Simulation summary

Within r2SCAN, Ti3W2Mo4C9 (R-3m) is found to have a heat of formation of -0.5 eV per atom.
Within HSE06, SrGeO3 (Cmcm, No. 63) is found to have a calculated band gap of 5.0 eV. Measurements on SrGeO3 (cubic perovskite, Pm-3m) find a band gap of 2.7 eV.
Within r²SCAN+D4, SiI2ClF5 (P1, No. 1) is found to have a mass density of 3.35 g/cc.
Pd3H4 (P-43m, No. 215) was studied in r2SCAN, where its volume equals 10 A^3/atom.
Within PBE, Cs5Cu2F8 (Immm, No. 71) is found to have a net magnetic moment μ of 0.1 μB per atom.
Na2AgCl3 (P-3m1) was studied in r²SCAN+rVV10, where its net magnetic moment μ equals 0.0 μB per atom.
Li2CuInAs2 (I-42d, No. 122) was studied in HSE06, where its calculated direct gap E_g^dir equals 0.68 eV.
Within r2SCAN, NdCrOS (P4/nmm, No. 129) is found to have a formation energy ΔE_cp relative to the most competing phases of 100 meV per atom.
Rb2ThUO6 (Fm-3m, No. 225) was studied in HSE06, where its calculated band gap equals 3.8 eV.
CsBiO2 (C2/c) was studied in HSE06, where its calculated band gap equals 3.4 eV.
Within r²SCAN+U, Li17Mn7O22(SeO3) (Cm, No. 8) is found to have a mass density of 3.88 g/cc and a formation energy ΔE_cp relative to the most competing phases of 65 meV per atom.
LiCuPt2O6 (Cm) was studied in r2SCAN, where its heat of formation equals -0.8 eV per atom.
Ca(OH)2 (Pnma, No. 62) was studied in PBE, where its mass density equals 2.22 g/cc and its atomisation energy per atom equals 4.40 eV per atom. As measured, Ca(OH)2 (P-3m1) has a cohesive energy of 2097.9 kJ/mol (298 K, enthalpy of atomisation at 298.15 K). As measured, Ca(OH)2 (phase not stated) has a density of 2.24 g/cm³ (hexagonal).
Within an optimally tuned hybrid, Na5VO4F2 (P21) is found to have a calculated band gap of 7.5 eV.
TlAuBr2 (I4/mcm, No. 140) was studied in r²SCAN+rVV10, where its heat of formation equals -0.5 eV per atom.
Within r²SCAN+rVV10, Cs2Li2ZrSe4 (C222) is found to have a heat of formation of -1.5 eV per atom.
Within r2SCAN, MnNi3CuGa (C2, No. 5) is found to have a calculated band gap of 0.0 eV.
Within r²SCAN+rVV10, K2Te5 (Cmcm, No. 63) is found to have a formation energy ΔE_cp relative to the most competing phases of -4 meV per atom.
Within r2SCAN, LiMnF3 (R3, No. 146) is found to have a volume of 11 A^3/atom.
RbMnCrSe2 (I-4m2, No. 119) (transition: Curie) was studied in r²SCAN fit to orders, Monte Carlo, where its Curie temperature T_C by total-energy mapping equals 560 K.
rutile-type MgF2 was studied in PBE, where its bulk modulus equals 91 GPa. Experiment gives it a bulk modulus of 99.1 GPa.
L12 Pd3Au (Pm-3m, No. 221) was studied in r²SCAN+rVV10, where its heat of formation equals -0.1 eV per atom.
Ca2Sb (I4/mmm, No. 139) was studied in r²SCANh, where its heat of formation equals -1.1 eV per atom.
Within a Pourbaix diagram (r²SCAN, with tabulated energies of ions and oxides), delafossite CuAlO2 (R-3m) is found to have a maximum percentage of non-O, non-H atoms lost to dissolution or gas evolution at pH 1 from −0.7 to 0.7 V of 100 %, a PBR based on oxygen-containing solid products at the largest decomposition driving force (pH 1, −0.7 to 0.7 V) of 0.0 and a worst-case Pourbaix instability (pH = 1, E = −0.7 to 0.7 V) of 0.43 eV per atom.
Within HSE06, Ba2SnAs2S6 (P-3, No. 147) is found to have a calculated band gap of 2.2 eV.
SmBiS (P4/nmm) was studied in the free ion's multiplets, where its 300 K effective moment of the f-block ion in the free-ion limit equals 1.6 Bohr magnetons.
Within rev-vdW-DF2, TlPaOBr4 (C2/m, No. 12) is found to have a volume of 31 A^3/atom.
ScMg2Ni7B2 (R-3m) was studied in r2SCAN, where its heat of formation equals -0.4 eV per atom.
RbMnCrS2 (Cmme) was studied in r2SCAN, where its maximum on-site magnetic moment equals 3.85 Bohr magnetons and its saturation magnetic polarisation J_s equals 0.00 T.
Within r2SCAN, Y2O3 (R-3, No. 148) is found to have a heat of formation of -3.8 eV per atom. Experiment gives Y2O3 (C-type, Ia-3) a formation enthalpy of -1905 kJ/mol.
Within PBE, NaTa3N5 (Cmcm, No. 63) is found to have a mass density of 9.81 g/cc, a formation energy ΔE_cp relative to the most competing phases of 40 meV per atom, an atomisation energy per atom of 6.72 eV per atom and a D(E_F) of 0.28 per eV per atom.
Within r2SCAN, LiScTl (P6_3/mmc, No. 194) is found to have a mass density of 6.89 g/cc, an atomisation energy per atom of 2.87 eV per atom and a D(E_F) of 0.85 per eV per atom.